Simulation summary

Task: estimate the r2SCAN meta-GGA result for AgAlO2 (space group P4/mmm) (remark: doubtful).
Answer: electronic density of states near the Fermi level (within about 0.2 eV) 0.076 states/eV per atom

Q: What does GGA-PBE give for Ta2Nb3C2N3 (space group Amm2)?
A: The atomic volume is 11.2 A^3/atom.

Q: What does GGA-PBE give for a nanosheet of Ti2N2ClBr (keeping the Zr2N2ClBr lattice) (remark: doubtful)?
A: The E_vac − E_VBM is 7.02 eV.

Task: estimate the PET-OMat-S (machine-learned potential) result for Cr3CoPdNi (space group P4mm).
Answer: lowest optical phonon frequency at Γ (imaginary shown as negative) 108.1 1/cm

Task: estimate the DFT-LDA result for hcp Cd.
Answer: electronic density of states near the Fermi level (within about 0.2 eV) 0.245 states/eV per atom and average band velocity magnitude at EF 12.74 10⁵ m/s

Task: estimate the GGA-PBEsol result for KLaTi2O6 (space group Amm2).
Answer: theoretical smallest direct gap 2.024 eV

Q: What does GGA-PBE give for TiIrAl2 (space group I4/mmm)?
A: The density is 8.259 g/cc, the mean nearest-neighbour distance is 2.681 Å, the a-axis lattice constant is 4.486 Å, the cell parameter along the c axis is 5.875 Å and the mean bond length between the Ir site and its 14 nearest neighbours is 2.858 Å.

Q: What does WC give for YInZr2N4 (space group Cmmm) (remark: doubtful: it includes the strain energy of another functional's geometry)?
A: The E_form is -1.31 eV per atom.

Task: estimate the PBE+D3 result for cubic K2SiF6 (under uniaxial strain of +1.6% in the [001] direction) (remark: doubtful).
Answer: directionally averaged hole effective mass (harmonic mean) 5.373 m₀

Task: estimate the LDA (VWN) result for pyrite-type NiAs2 (space group Pa-3) (remark: doubtful: it includes the strain energy of another functional's geometry).
Answer: total-energy difference E − E_C2/c -140.2 meV/atom

Task: estimate the PET-MAD-S 1.6 (machine-learned potential) result for V2S5 (space group I4/mmm).
Answer: atomic volume 28.7 A^3/atom

Task: estimate the PBEsol+D3(BJ) result for Cs4SeS4 (space group P-43m).
Answer: atomic volume 34.9 A^3/atom

Q: What does PBE+D3(BJ) give for WS2 (space group P63/mmc)?
A: The modulus of rigidity (Hill average) is 49.59 GPa, the aggregate Young's modulus Y (VRH) is 119.0 GPa, the second-order elastic constant C11 is 253.8 GPa, the second-order elastic constant C12 is 53.34 GPa and the second-order elastic constant C13 is 10.94 GPa.
As measured, WS2 (P63/mmc) has a Young's modulus of 302.4 GPa (monolayer).

Task: estimate the PET-OMat-S+D3(BJ) (machine-learned potential) result for β-Si3N4 ((0001)-plane biaxial strain: +1%).
Answer: atomic volume 10.6 A^3/atom
When unstrained Si3N4 (P63/m) is measured, the volume is 10.40 Å³/atom (295 K, diffraction).

Q: What does PET-OMAD-S (machine-learned potential) give for MgW (space group Cmmm) (-1.5% biaxial strain in the (001) plane)?
A: The strain energy is 10.56 meV/atom and the average in-plane normal stress (+ tensile, − compressive) is -6.945 GPa.

Task: estimate the GGA-PBE result for CrNbC2 (space group P-6m2).
Answer: atomic volume 10.0 A^3/atom

Task: estimate the r2SCAN meta-GGA result for SrZrZn4Si4 (space group P4mm) (remark: doubtful: it includes the strain energy of another functional's geometry).
Answer: E_form -0.13 eV per atom

Q: What does PET-OMat-S+D3(BJ) (machine-learned potential) give for cubic SrF2 (space group Fm-3m) ((001)-plane biaxial strain: -1.5%)?
A: The strain energy is 3.079 meV/atom and the average in-plane normal stress (+ tensile, − compressive) is -2.040 GPa.

Task: estimate the r2SCAN meta-GGA result for CoSi (space group Fm-3m).
Answer: density of states at the Fermi level 0.617 states/eV per atom and average band velocity magnitude at EF 5.229 10⁵ m/s

Task: estimate the GGA-PBE result for Zr2InS3 (space group P-3m1).
Answer: theoretical Eg 0.00 eV

Q: What does GGA-PBEsol give for Pd2Ge (space group P6_3/mmc) (6 GPa)?
A: The atomic volume is 14.2 A^3/atom.

Task: estimate the HSE06@PBE result for Sr2InTaO6 (space group I4/m) (keeping the Sr2GaTaO6 lattice).
Answer: theoretical smallest direct gap 6.695 eV
When unstrained Sr2InTaO6 (P21/c) is measured, the band gap is 3.84 eV (powder, diffuse reflectance).

Task: estimate the r2SCAN+D3(BJ) result for ZnSe (space group P4/nmm) (remark: doubtful: it includes the strain energy of another functional's geometry).
Answer: ΔE relative to the ZB phase 199.2 meV/atom

Task: estimate the r2SCAN meta-GGA result for a nanosheet of Zr2VWTe8 (remark: not the ground state; doubtful).
Answer: magnetic moment per atom 0.19 μB/atom

Task: estimate the MACE-MPA-0 (machine-learned potential) result for anti-Ruddlesden-Popper Ba4Sb2O (space group I4/mmm).
Answer: E_form -1.54 eV per atom

Task: estimate the GGA-PBEsol result for CoSi2 (space group Cmce) (on the lattice of CoGe2).
Answer: electronic density of states near the Fermi level (within about 0.4 eV) 0.381 states/eV per atom

Task: estimate the GGA-PBEsol result for CoFe (space group R-3m) (initially R-3m).
Answer: magnetic moment per atom 2.08 μB/atom
Measurements on CoFe (Pm-3m) find a saturation moment per atom of 2.42 μB (ordered alloy).

Task: estimate the GGA-PBE result for a nanosheet of TaReS4.
Answer: EA 4.30 eV

Q: What does PET-OMat-S (machine-learned potential) give for OsRu3Sb8 (space group C2/m)?
A: The lowest optical phonon frequency at Γ (imaginary shown as negative) is 66.49 1/cm.

Task: estimate the r2SCAN meta-GGA result for KInP2S7 (space group C2) (+3% biaxial strain in the (010) plane).
Answer: theoretical smallest direct gap 2.461 eV

Q: What does optB88-vdW give for Y2PbSnO6 (space group R32)?
A: The E_form is -2.56 eV per atom.

Q: What does GGA-PBEsol give for TbCdAs (space group P-6m2) (keeping the TbInAs lattice)?
A: The electronic density of states near the Fermi level (within about 0.2 eV) is 2.854 states/eV per atom, the average band velocity magnitude at EF is 0.630 10⁵ m/s, the spin polarisation of the electronic states near the Fermi level is -90.58 % and the maximum local spin moment is 5.647 μ_B.